Calculated properties

MnCoAlSi (F-43m), Bi substituting for Si, 1 in 8 / PBEsol / unit-cell parameter a: 5.666 Å / mean distance between the dopant and its 8 nearest neighbours: 2.536 Å / ΔV_atom/V_atom: 3.619 %
tetragonal PbTiO3, at a (001) biaxial strain of +2% / HSEsol / theoretical largest eigenvalue gap in the neighborhood of the Fermi level: 2.838 eV / theoretical gap between the highest occupied and lowest unoccupied levels: 2.838 eV
sulvanite-type Cu3TaSe4 (P-43m), neutral Se vacancy, 32-atom cell, from the pure elements / PBE / formation energy E_f: 3.65 eV
MnP-type NiGe, (100) slab, d_slab = 8.1 Å / PBE / avg. NN distance rNN: 2.381 Å / slab thickness between the outermost nuclei: 7.336 Å / minimum interatomic distance: 2.339 Å
GaAlB2N4 (P3m1), neutral N-site vacancy (next to 4 B), 32 atoms per supercell / LDA / average nearest-neighbor outward relaxation at the defect site: 0.173 Å / displacement d_max of the most displaced host atom: 0.271 Å
tin platinum sulfide SnPtS4 (C2/m), 2D form, thickness 1 layer / HSE06@PBE / theoretical minimum direct energy gap: 2.714 eV
marcasite-type RuP2 (Pnnm), (100) surface, 12.8 Å film / PBEsol / electron work function: 4.98 eV
SrBiO2I (Cmcm) / HSEsol / theoretical minimum direct energy gap: 4.154 eV
Ag2Ti2SiGe (Pmn2_1), (100) slab, d_slab = 5.7 Å / r2SCAN / density of states within about 0.2 eV of the Fermi energy: 0.648 states/eV per atom
yttrium aluminum scandium nitride Y2AlSc4N7 (C2/m) / TPSS (remark: doubtful: it includes the strain energy of another functional's geometry) / mixing enthalpy with respect to C2/m Y3Sc4N7 and C2/m Al3Sc4N7: 62.80 meV atom⁻¹
β-HgS (F-43m), (110) surface, 16.6 Å film / PBEsol / ionization potential: 5.50 eV [measured: HgS (phase not stated): ionisation energy 5.9 eV (photoelectric threshold)]
In2NAs (R3m), (11-20) slab, d_slab = 5.8 Å / PBEsol / avg. NN distance rNN: 2.243 Å / slab thickness between the outermost nuclei: 4.847 Å / minimum interatomic distance: 2.076 Å
SiGe (Imm2), (010) slab, H-capped slab of thickness 12.9 Å / SCAN / theoretical VBM–CBM gap: 0.68 eV [measured: Si0.5Ge0.5 (alloy, amorphous): optical gap 1.45 eV (film, hydrogenated a-Si,Ge:H, about 50 at.% Ge, glow discharge, Tauc plot)]
Ga6As2Sb3P (Cm) / PBEsol / average distance from Sb to its 4 nearest neighbors: 2.611 Å / average distance from P to its 4 nearest neighbors: 2.430 Å
cadmium manganese sulfide Cd2MnS3 (P3m1), Se replacing S (next to 3 Cd and 1 Mn), on 1 of 12 sublattice sites / r2SCAN (remark: not the ground state; doubtful: it includes the strain energy of another functional's geometry) / substitutional energy: 0.27 eV
NiAl5 (P2/m), neutral Ni-on-Al antisite (next to 10 Al and 2 Ni), 36-atom cell, Al-rich / r2SCAN / formation energy E_f: -0.05 eV
hafnium zirconium titanium oxide HfZrTi2O8 (I-4m2) / MACE-MPA-0+D3(BJ) (machine-learned potential) / ΔHf: -3.35 eV atom⁻¹
Mg4Sn2SiGeN8 (P1) / r2SCAN / relative permittivity εr (electronic contribution, averaged over directions): 4.893 / directionally averaged long-wavelength refractive index: 2.212
indium gallium aluminum oxide InGaAl2O6 (Cm) / SevenNet-l3i5 (machine-learned potential) / Debye temperature derived from elastic moduli: 535.0 K
Al2AsBi (R3m), (11-20) slab, d_slab = 8.4 Å / PBE+D3 / ionization potential: 4.51 eV
RbNaClI (P4mm), (110) surface, 9.7 Å film / PBEsol / ionization potential: 5.74 eV
indium gallium selenide InGa5Se6 (Cm), 2D form, 2L / r²SCAN+D3(BJ) (remark: doubtful) / electron affinity: 3.80 eV
strontium tin molybdenum oxide SrSnMoO6 (P312), (11-20) slab, d_slab = 10.7 Å / PBEsol / ionization potential: 6.94 eV
cesium oxide Cs2O (R-3m), (11-20) slab, d_slab = 8.5 Å / PBE / avg. NN distance rNN: 2.659 Å / slab thickness between the outermost nuclei: 6.867 Å / minimum interatomic distance: 2.601 Å
magnesium zinc oxide MgZnO2 (P-6m2), (11-20) slab, d_slab = 7.0 Å / LDA / ionization potential: 5.21 eV
WTeSe (Pm), sheet, 1 layer / LDA (remark: doubtful) / electron affinity: 4.92 eV
indium aluminum gallium sulfide In2AlGaS6 (R3) / r2SCAN / mean atomic volume: 19.9 A^3/atom
PbCdSSe (R3m) / PBEsol / mean atomic volume: 23.8 A^3/atom
SnGe2SiO8 (P2), neutral O-site vacancy (next to 1 Ge, 1 Si and 1 Sn), 24-site supercell, all Δμ = 0 relative to the elemental phases / MACE-MPA-0 (machine-learned potential) / formation energy E_f: 4.06 eV
3R-WS2, 2D form, 2L / PBE+D3(BJ) (remark: doubtful) / ionization potential: 5.26 eV [measured: WS2 (R3m): ionisation energy 5.74 eV (film, 1 layer)]
rock-salt LiCl (Fm-3m), (110) surface, 16.1 Å film / PBEsol / electron affinity: 1.47 eV
intermetallic Fe6CoPt (P4/mmm) / PBEsol / density of states within about 0.4 eV of the Fermi energy: 0.783 states/eV per atom / spin polarization ratio near the Fermi energy: -34.37 % / maximum local spin moment: 2.697 μB